Simulation summary

## AlGa3Se2S2 in Pm, No. 6
HSE06+D3 results
avg. distance from Ga to its 4 NNs: 2.420 angstrom
avg. distance from Al to its 4 NNs: 2.383 angstrom

## Na6OSe2 in P-3m1
r²SCAN results
volume per atom: 20.0 Å^3/atom

## YCd2PO6 in R-3, No. 148
SevenNet-0 (machine-learned potential) results
bulk modulus: 162 GPa

## Ba2Mg2O2SeTe in P3m1, No. 156
r2SCAN+D3(BJ) results
lowest q = 0 optical phonon frequency ν_opt (minus sign if imaginary): 50.26 cm^-1
mean high-frequency relative permittivity: 4.268
n_avg (long-wavelength limit, mean over directions): 2.066
birefringence Δn (ne − no): -0.116

## In2Al2N3As in C2, No. 5, in the In2Al2N3P lattice
HSE03 results
theoretical VBM–CBM gap: 0.78 eV

## Sc2CuGa3 in P3m1
r2SCAN+rVV10 results
volume per atom: 17.0 Å^3/atom

## Al in Pm-3n
HSE06 results
volume per atom: 16.7 Å^3/atom
observed: Al (Fm-3m): volume = 16.60 Å³/atom (diffraction)

## WIr7 in Fm-3m
HSEsol results
average DOS within approximately ±0.2 eV of the Fermi level: 0.474 states/eV per atom
G_Hill: 283.5 GPa
Young's modulus E in the Hill approximation: 694.1 GPa
elastic stiffness coefficient c11: 718.3 GPa
elastic stiffness coefficient c12: 269.7 GPa
elastic stiffness coefficient c44: 331.6 GPa

## TiCrSi3C5 in P3m1, No. 156
HSEsol results
remark: without LO-TO splitting
highest phonon wavenumber at q = 0 (without LO–TO splitting): 857 cm^-1

## Cu2GaBS4 in I-42m, No. 121
PBEsol results
remark: doubtful
mean high-frequency relative permittivity: 8.833
n_avg (long-wavelength limit, mean over directions): 2.972

## ScHfNO2 in I212121, No. 24
WC results
theoretical VBM–CBM gap: 2.16 eV

## ζ′-Au5Sn, uniaxial [0001] strain of -0.75%
WC results
average DOS within approximately ±0.2 eV of the Fermi level: 0.291 states/eV per atom

## YScO3 in Imma, at 10 GPa
r²SCAN results
unit-cell parameter a: 5.486 angstrom
lattice parameter b: 7.901 angstrom
unit-cell parameter c: 5.463 angstrom
D_calc: 5.101 g/cm3
mean nearest-neighbor separation: 2.072 angstrom
shortest Sc–X distance (X in the first shell): 2.027 angstrom
observed: YScO3 (perovskite, Pnma) at ambient pressure: density = 4.931 g/cm³ (from unit-cell volume)

## GaBP2 in R3m, No. 160, biaxial ε∥ = +1%, (10-10) plane
LDA results
volume per atom: 15.6 Å^3/atom

## HfTiZnIn in P4mm, No. 99, biaxial ε∥ = +2.4%, (001) plane
HSE06 results
remark: without LO-TO splitting
highest phonon wavenumber at q = 0 (without LO–TO splitting): 223 cm^-1

## Mg2CuAl in Amm2, No. 38
PBEsol results
volume per atom: 17.4 Å^3/atom

## La3As2O in Immm
LDA results
average DOS within approximately ±0.2 eV of the Fermi level: 0.324 states/eV per atom

## calcium ferrite-type strontium indium oxide, biaxial ε∥ = +1.6%, (001) plane
r²SCAN results
low-frequency dielectric constant: 14.4
observed: unstrained SrIn2O4 (Pnma): static permittivity = 12.3 (polycrystal, 96.5% dense, microwave dielectric measurement)

## CoMgSb in F-43m, No. 216
LDA results
volume per atom: 17.2 Å^3/atom

## half-Heusler TiNiGe
vdW-DF-cx results
theoretical VBM–CBM gap: 0.68 eV

## Cu3S2 in R32
PBEsol results
average DOS within approximately ±0.4 eV of the Fermi level: 0.717 states/eV per atom

## Cd4S2SeTe in P4mm, No. 99
r²SCAN results
volume per atom: 23.3 Å^3/atom

## Zn3In3As2PTe3 in Cm, No. 8
r2SCAN+SOC results
volume per atom: 28.1 Å^3/atom

## CsAuCdTe2 in Cmme
HSE06 results
volume per atom: 38.3 Å^3/atom